Simulation summary

Compound; Space group; Case; Functional; Remark; Result; lab value
Au4 Eu1 La1 Pd6; Immm; -; HSE06; -; "density of states within about 0.4 eV of the Fermi energy 0.303 states/eV per atom; spin polarization around the Fermi energy 10.96 %; highest spin magnetic moment among all atomic sites 6.952 μB"; -
Al1 Ga1 In4 P6; P3m1; -; r2SCAN; -; directionally averaged hole effective mass (harmonic mean) 0.256 m₀; -
Li1 Se1 Te1 Y1; R3m; -; HSE06; -; computed E_gap 1.8 eV; -
Ge1 Li2 Pb1 Se1 Te3; Cm; -; MACE-MPA-0 (machine-learned potential); -; formation energy per atom -0.5 eV per atom; -
ZnAg3; Pm-3m; -; rev-vdW-DF2; -; lowest optical-branch frequency at the BZ center (negative for an imaginary mode) 76.82 cm-1; -
Al1 Cu1 Se2; P42/m; -; MACE-MPA-0 (machine-learned potential); -; V/N 27 Å³/atom; Al1 Cu1 Se2 (I-42d): volume 21.54 Å³/atom (diffraction)
Cu1 In1 S4 Sn1; I-4; -; r2SCAN; -; "theoretical density 4.247 g cm⁻³; mean nearest-neighbour (NN) spacing 2.350 angstrom; lattice parameter a 5.535 angstrom; unit-cell parameter c 10.86 angstrom; mean distance between the tin site and the 4 closest atoms 2.425 angstrom"; "Cu1 In1 S4 Sn1 (cubic, Fd-3m): density 4.906 g/cm³ (calculated from X-ray cell); Cu1 In1 S4 Sn1 (I-4): a = 5.511, c = 11.13 Å (nanostructure, powder XRD)"
F6 In1 Na1 Sn1; P312; -; LDA; -; computed lowest direct bandgap 3.088 eV; -
C3 Ta1 W3 Zr2; P3m1; -; rSCAN; -; density of states within about 0.2 eV of the Fermi energy 0.411 states/eV per atom; -
Al1 Cu2 O4 Sc1; P-3m1; -; HSE06; -; computed E_gap 3.4 eV; -
Ba2 Cu1 F1 O2; R-3m; +2% equibiaxial strain in (0001); r2SCAN; without LO-TO splitting; highest Γ-point phonon frequency 636 cm-1; -
BeCdHgS3; P3m1; -; r2SCAN; -; V/N 22 Å³/atom; -
argutite (GeO2); -; +5.4% [001]/[100] shear strain; MACE-MPA-0 (machine-learned potential); without LO-TO splitting; highest Γ-point phonon frequency 778 cm-1; unstrained GeO2 (rutile-type, P42/mnm): highest zone-centre phonon 873 cm⁻¹ (300 K, micro-Raman spectroscopy)
As3 Ge2 Hg1 Mg1 P1; P1; -; LDA; doubtful: the gap is so narrow that the bands may be crossed or inverted; computed lowest direct bandgap 0.122 eV; -
Al4 Ga3 N7; R3m; -; PBEsol; -; "transverse elastic wave velocity in the polycrystal 4.979 km/s; elastic-constant Debye temperature TD 743.8 K"; -
Fe7 N2 Ni1; I4/mmm; -; r2SCAN; -; formation energy per atom -0.1 eV per atom; -
As2 Ba1 Cu4; Cmmm; -; PBEsol; -; V/N 18 Å³/atom; As2 Ba1 Cu4 (R-3m): volume 18.09 Å³/atom (diffraction)
PbZnCd2Se2Te2; Cm; -; HISS; -; V/N 31 Å³/atom; -
Ba1 Cu3 O5 Sr1; Amm2; -; vdW-DF3-opt2; -; V/N 14 Å³/atom; -
Hg1 Li1 Rb1 Se2; I-4m2; -; r2SCAN; -; directionally averaged hole effective mass (harmonic mean) 0.380 m₀; -
LaGeAl3; I4mm; -; r2SCAN; -; "phonon resistivity ρph perpendicular to c at T = 300 K 25.92 uOhm cm; ρph(300 K) along c 17.36 uOhm cm; electron-phonon coupling constant λ 0.415; mean free path of electrons at 300 K 8.766 nm"; -
Mn2 O1 Se1; I-42d; -; PET-OMat-S (machine-learned potential); not the ground state; bulk modulus B 71 GPa; -
As1 Ga4 Sb3; P3m1; -; HSE06; -; density of states within about 0.2 eV of the Fermi energy 0.016 states/eV per atom; -
Nb2Ir3Pt3; Fmmm; -; r2SCAN; -; average distance between Pt and its 12 nearest neighbours 2.782 angstrom; -